ordered Sn0.3125Ge0.6875 (Pmm2, orthorhombic), As on the Ge site (AsGe) (site 3 of 7), 9.09% As / RPBE+D3 (remark: doubtful) / density of states within about 0.4 eV of the Fermi level: 0.194 states/eV per atom
RuRhAl2, (110) film, about 10 Å thick / vdW-DF-cx / density of states within about 0.2 eV of the Fermi level: 0.580 states/eV per atom
ZnSnBr6 (R3, rhombohedral), nanosheet, 1 layer / HSE06@PBE / ionization potential: 7.95 eV
TaN, (11-20) film, about 9 Å thick, with W for the outermost Ta / DFT (PBEsol) / density of states within about 0.2 eV of the Fermi level: 0.473 states/eV per atom
TiNbO4 (Cmmm, orthorhombic), neutral O vacancy (VO) (next to 2 Nb and 1 Ti), 24-atom cell, from the pure elements / SevenNet-0 (machine-learned potential) / defect formation energy: 4.77 eV
epsilon-MoO3, nanosheet, 1 layer / SCAN / ionization potential: 8.89 eV [experiment: MoO3 (Pnma): ionisation energy = 9.5 eV]
Ge2PbC3 (P3m1, trigonal), neutral C vacancy (VC) (site 2 of 3), 24-atom cell / DFT (PBEsol) / density of states within about 0.4 eV of the Fermi level: 0.209 states/eV per atom
GaAlNP (Cm), (010) surface, 5.2 Å film / PBE+D3 / ionization potential: 5.19 eV
ordered W0.125Mo0.875N (Pmm2, orthorhombic), neutral Mo vacancy (VMo) (site 5 of 5), 32-atom cell, from the pure elements / PET-OMat-S (machine-learned potential) / defect formation energy: -0.12 eV
TaMoN2 (P-6, hexagonal) / DFT (PBEsol) / lattice constant a: 5.139 Å / lattice constant c: 5.727 Å
chalcopyrite AgGaS2 / DFT (PBEsol) / volume: 21.2 Å³ per atom [experiment: volume = 21.30 Å³/atom (diffraction)]
PtZnAl4(100) surface (I422, tetragonal), 6.1 Å film / DFT-LDA / surface energy: 1.26 J/m²
TaTe2 (R-3m, rhombohedral), nanosheet, 2 layers / DFT (PBE) / work function: 4.37 eV
zinc-blende GaN (F-43m, cubic) / DFT (PBEsol) / volume: 11.4 Å³ per atom [experiment: GaN (P63mc): volume = 11.52 Å³/atom (diffraction)]
HfZrN(010) surface (Cmmm, orthorhombic), 7.7 Å film / DFT (PBE) / density of states within about 0.2 eV of the Fermi level: 0.742 states/eV per atom
Cd3SeTe2 (I-4m2, tetragonal) / GLLB-SC / calculated band gap: 1.32 eV